DFT results

According to GW (G0W0@PBE), MgGeN2 (space group R3m) has a calculated band gap of 1.34 eV. As measured, MgGeN2 (Pna21) has a band gap of 4.28 eV (film, optical transmittance).

At the r2SCAN level, IrNi2Si6 (space group P-3m1) (remark: doubtful) shows a density of states within about 0.2 eV of the Fermi level of 0.228 states/eV per atom.

At the LDA level, AlN (space group F-43m) shows a mean electron mass of 0.36 m_e.

According to PBE, InGa3Al2N6 (space group P-4m2) has a calculated smallest direct gap of 1.376 eV.

At the LDA level, AlCoNi (space group I4mm) shows a density of states within about 0.2 eV of the Fermi level of 1.327 states/eV per atom, a mean Fermi velocity of 2.023 10⁵ m/s, a spin polarisation near the Fermi level of -43.01 % and a largest spin moment on one atom of 0.422 μB.

At the r2SCAN level, ZrSnSi2O8 (space group Immm) shows a hole mass (harmonic mean over directions) of 1.562 m_e.

At the PBEsol level, ordered Mg0.25Zn0.75Se0.5Te0.5 (space group P3m1) (+1.6% (0001) biaxial strain) shows a volume of 26.7 Å³/atom.

According to MS2, Al5C3N (space group P63/mmc) has a calculated smallest direct gap of 2.383 eV.

At the r2SCAN level, a nanosheet of HfSTe (biaxial in-plane strain ε = +0.5%) shows a mean in-plane stress, positive in tension of 0.406 N/m.

According to LDA, Ti3C2Al (space group P63/mmc) has a volume of 12.1 Å³/atom.

According to PBE, Li2TlAl (space group Fm-3m) has a volume of 18.3 Å³/atom.

At the LDA level, ordered InP0.4As0.6 (space group R3m) shows a volume of 26.3 Å³/atom.